| Crystal | Space group | Case | Theory | Remark | Computed smallest direct gap [eV] | experimental value |
|---|---|---|---|---|---|---|
| ordered Ge₀.₂₅Si₀.₇₅ | I4̄2d, No. 122 | - | HSEsol+SOC | - | 1.087 | - |
| Cd2ZnS2Te | Cm | (010) surface, 8.3 Å film | r²SCAN | - | 2.172 | - |
| ordered W₀.₅Mo₀.₅SSe | C2/m, No. 12 | - | r2SCAN+D3(BJ) | - | 1.621 | W0.5Mo0.5SSe (alloy, P63/mmc): optical gap 1.74 eV (nanostructure, UV-Vis absorbance) |
| InGaPSb | Pmm2 | (100) surface, 6.3 Å film | sX-LDA | doubtful: the gap is so narrow that the bands may be crossed or inverted | 0.434 | - |